{"formula": "Cr3Se4", "sg": "C2/m, monoclinic", "case": "ferromagnetic", "xc": "LDA", "volume [Å³/atom]": 18}
{"formula": "rock-salt TiN", "sg": "Fm-3m", "xc": "LDA", "volume [Å³/atom]": 9, "experiment": "volume = 9.49 Å³/atom (diffraction)"}
{"formula": "CoNiSi4", "sg": "P4/mmm, tetragonal", "case": "uniaxial [100] strain of -1.5%", "xc": "MACE-MPA-0 (machine-learned potential)", "volume [Å³/atom]": 13}
{"formula": "BeBi2Ge", "sg": "R3m, rhombohedral", "xc": "PBE", "volume [Å³/atom]": 29}
{"formula": "In5Al3N4P4", "sg": "P3m1", "case": "+2% biaxial strain in the (0001) plane", "xc": "PET-OMAD-S+D3(BJ) (machine-learned potential)", "volume [Å³/atom]": 18}
{"formula": "AgIn", "sg": "P-3m1, trigonal", "case": "+3% (0001) biaxial strain", "xc": "PET-OMat-S (machine-learned potential)", "volume [Å³/atom]": 22}
{"formula": "2H-CSi", "case": "+0.75% (0001) biaxial strain", "xc": "PET-OMat-S (machine-learned potential)", "volume [Å³/atom]": 11, "experiment": "unstrained CSi (P63mc): volume = 10.34 Å³/atom (diffraction)"}
{"formula": "CuAuRe2O8", "sg": "I-4", "xc": "PBEsol", "volume [Å³/atom]": 13}
{"formula": "BaLuNa3Se4", "sg": "P-43m, cubic", "case": "uniaxial [001] strain of +0.5%", "xc": "PBEsol", "volume [Å³/atom]": 33}
{"formula": "BiFeLaO6Sc", "sg": "R3, rhombohedral", "case": "+2.4% (0001) biaxial strain", "xc": "SevenNet-l3i5+D3(BJ) (machine-learned potential)", "volume [Å³/atom]": 13}
{"formula": "NbSe4W", "sg": "P-6m2, hexagonal", "case": "+2.4% (0001) biaxial strain", "xc": "rev-vdW-DF2", "volume [Å³/atom]": 23}
{"formula": "WMoSe4", "sg": "P-6m2", "case": "-1.6% biaxial strain in the (0001) plane", "xc": "LDA", "volume [Å³/atom]": 19}
{"formula": "Al3B2GaN6", "sg": "P3m1, trigonal", "case": "at 4 GPa", "xc": "LDA", "volume [Å³/atom]": 9}
{"formula": "Pb2ZrNbO6", "sg": "P4/mmm", "case": "started as Pmmm", "xc": "PBEsol", "volume [Å³/atom]": 14}
{"formula": "ε-CW2", "xc": "PET-OMat-S (machine-learned potential)", "volume [Å³/atom]": 13}
{"formula": "famatinite Cu3SbS4", "sg": "I-42m", "case": "+3% biaxial strain in the (100) plane", "xc": "AM05", "volume [Å³/atom]": 19, "experiment": "unstrained Cu3SbS4 (I-42m): volume = 19.55 Å³/atom (diffraction)"}
{"formula": "ordered Ba0.5Ca0.5Si2", "sg": "C222_1, orthorhombic", "xc": "SevenNet-0 (machine-learned potential)", "volume [Å³/atom]": 24}
{"formula": "MoTaW12", "sg": "P-1, triclinic", "xc": "EAM (force field)", "volume [Å³/atom]": 16}
{"formula": "Fe2O6PbZr", "sg": "R3, rhombohedral", "xc": "CHGNet 0.3.0 (machine-learned potential)", "volume [Å³/atom]": 13}
{"formula": "Co2Ta", "sg": "Fd-3m, cubic", "case": "+0.5% (111) biaxial strain", "xc": "PBEsol", "volume [Å³/atom]": 12, "experiment": "unstrained Co2Ta (Fd-3m): volume = 12.59 Å³/atom (diffraction)"}
{"formula": "Mg3ZnS4", "sg": "P4/mmm", "xc": "PBE+D3", "volume [Å³/atom]": 17}
{"formula": "LiPd", "sg": "P-6m2, hexagonal", "xc": "PBE+D2", "volume [Å³/atom]": 13, "experiment": "volume = 13.85 Å³/atom (diffraction)"}
{"formula": "orthorhombic PtSi", "case": "at 3 GPa", "xc": "LDA", "volume [Å³/atom]": 15, "experiment": "PtSi (Pnma) at ambient pressure: volume = 14.79 Å³/atom (diffraction)"}
{"formula": "CuTa2P3F3", "sg": "Cm", "xc": "PBE+D3(BJ)", "volume [Å³/atom]": 16}